1. monoclinic YTaS4 (No. 10): r²SCAN+D3(BJ) V/N 22.9 Å3/atom
2. trigonal InGaAs2 (No. 156), SL with (m, n) = (3, 3): GFN1-xTB (tight binding) V/N 25.3 Å3/atom
3. Hf3Nb3Si2 (R-3), 2 + 2 superlattice: r2SCAN meta-GGA V/N 17.9 Å3/atom
4. tetragonal Li2Nb2FeRuPb2 (No. 115), SL with (m, n) = (2, 2): r2SCAN meta-GGA V/N 15.7 Å3/atom
5. Sr2AlInSn3 (C2/m), 2 + 2 superlattice: r2SCAN meta-GGA V/N 29.1 Å3/atom
6. tetragonal BaLa2O2 (No. 139): SevenNet-0 (machine-learned potential) V/N 31.8 Å3/atom
7. Al2SeS (Cmmm), 3 + 3 superlattice: r2SCAN meta-GGA V/N 18.8 Å3/atom
8. rhombohedral In2AlGaSe6 (No. 160), SL with (m, n) = (2, 2): rev-vdW-DF2 V/N 25.9 Å3/atom
9. hexagonal Sc2Co3Ir3B4 (No. 191), SL with (m, n) = (1, 1): PET-OMat-S (machine-learned potential) V/N 11.8 Å3/atom
10. cubic W6SnPb (No. 210), SL with (m, n) = (2, 2): r2SCAN meta-GGA V/N 17.0 Å3/atom
11. tetragonal Re2AlGaSi2 (No. 99), SL with (m, n) = (1, 1): DFT (PBEsol) V/N 13.6 Å3/atom
12. tetragonal MgZnSi (No. 131), SL with (m, n) = (1, 1): DFT (PBEsol) V/N 18.7 Å3/atom
13. BaCu2O2 (I41/amd): rigid-ion Morse (force field) (remark: doubtful: it relaxed to a cell whose proportions differ from the given one's by over 8%) V/N 16.0 Å3/atom; vs experiment: volume = 16.48 Å³/atom (diffraction)
14. rhombohedral Sc4Cu2ZnAl (No. 166): DFT (PBEsol) V/N 17.6 Å3/atom
15. orthorhombic SnGeSi2C2 (No. 25), SL with (m, n) = (2, 2): PET-OMat-S (machine-learned potential) V/N 15.6 Å3/atom
16. Ca2LaGeN (P4/mmm): BLYP V/N 24.2 Å3/atom